Calculated properties

| formula | space group | method | result | measured |
|---|---|---|---|---|
| Ir₃Lu₅B | P6₃/mcm, No. 193 | r2SCAN meta-GGA | magnetization M 0.05 μ_B/atom | - |
| Mn₂BeBa₃O₆ | C2, No. 5 | r2SCAN meta-GGA | formation energy from the elements -2.55 eV/atom | - |
| NbEuBa₂O₆ | C2/m, No. 12 | r2SCAN meta-GGA | highest magnetic moment on any atom 5.92 μ_B; magnetic polarization J 0.45 T; E(lowest non-FM order) − E(FM) 1 meV per magnetic atom | - |
| NaBF4 | I41/a | GGA-PBE | cell volume per atom 11.9 Å3/atom | NaBF4 (Cmcm): volume = 12.11 Å³/atom (diffraction) |